Calculated properties

Ga8Se5S3 (space group P3m1), biaxial ε_∥ = -4.5%, (0001) plane by HSE06@PBE -> calculated band gap E_g 2.25 eV
CaFeF4 (space group I4/mcm) by PBE+U -> E_form -3.38 eV per atom
Ga2PSb (space group R3m), constrained to the In2PSb lattice by HSE03 -> calculated band gap E_g 0.00 eV
ThSb2 (space group P4/nmm) by r2SCAN+SOC -> average volume per atom 29.8 Å^3/atom; vs experiment: volume 28.97 Å³/atom (diffraction)
Ti3CN2 (space group P-3m1) by GFN1-xTB (tight binding) -> average volume per atom 9.4 Å^3/atom
HfGeSi2O8 (space group Pm) by PBE -> calculated lowest direct bandgap 1.924 eV
Hf3Mo3C2N4 (space group P-3m1), 10 GPa by r2SCAN -> volume change -3.368 %
Fe2GaN3 (space group Imm2), biaxial ε_∥ = -1.2%, (100) plane by PBEsol -> DOS near E_F (about ±0.2 eV) 0.547 states/eV per atom, strain energy 3.125 meV per atom, avg. in-plane stress (+ = tension) -4.279 GPa
ZrTi3O8 (space group Cmmm), strained +3% in shear between [100] and [010] by LDA (remark: without LO-TO splitting) -> ω_max(Γ) 810 cm-1
Ge3Si5 (space group Amm2), +1.5% biaxial strain in the (001) plane by GW (G₀W₀@PBE) -> calculated lowest direct bandgap 0.819 eV
Fe5Co2Ni3 (space group P2/m) by LDA -> magnetic moment 1.77 μB per atom
pyrochlore Y2Zr2O7, biaxially strained by -2.4% in the (001) plane, cell otherwise fixed by r2SCAN+rVV10 -> strain energy 20.77 meV per atom, avg. in-plane stress (+ = tension) -11.34 GPa
SnSi11 (space group P-4m2), biaxially strained by +3% in the (001) plane, cell otherwise fixed by HSE06 -> calculated lowest direct bandgap 0.874 eV
RuNb4VN6 (space group P3m1) by PBEsol -> DOS near E_F (about ±0.4 eV) 0.537 states/eV per atom
SrHf7 (space group Pmm2), biaxial ε_∥ = +0.75%, (001) plane by BLYP -> average volume per atom 25.1 Å^3/atom
AgAu2 (space group Immm) by PBEsol (remark: without LO-TO splitting) -> ω_max(Γ) 143 cm-1
SnSi2 (space group Imm2) by MACE-MPA-0 (machine-learned potential) -> average volume per atom 25.1 Å^3/atom
β-LiAl, biaxial ε_∥ = +0.75%, (001) plane by revPBE -> DOS near E_F (about ±0.2 eV) 0.184 states/eV per atom, average v_F 5.570 10⁵ m/s, strain energy 0.371 meV per atom, avg. in-plane stress (+ = tension) 0.515 GPa
rock-salt VC by LDA -> DOS near E_F (about ±0.2 eV) 0.540 states/eV per atom, average v_F 4.810 10⁵ m/s
Li7BiO6 (space group R3), constrained to the Li7TaO6 lattice by PBE -> calculated lowest direct bandgap 2.705 eV
TlI, two-dimensional structure, +0.5% equibiaxial in-plane strain by HSE06@PBE -> conduction band minimum below the vacuum level 2.49 eV
MnFeNi2 (space group C2/m), +1% [100] uniaxial strain by PBE (remark: not the ground state) -> a-axis lattice constant 8.488 Å, b lattice parameter 2.504 Å, lattice constant c 4.334 Å, density ρ 8.359 g/cm^3, average nearest-neighbor distance 2.499 Å, minimum distance from Mn to its nearest neighbors 2.503 Å
Li4AgCuAs2 (space group R3m) by PET-OMat-S (machine-learned potential) (remark: without LO-TO splitting) -> ω_max(Γ) 406 cm-1
Sc3CoC4 (space group Immm) by PBEsol -> average volume per atom 10.8 Å^3/atom; vs experiment: volume 11.11 Å³/atom (293 K, diffraction)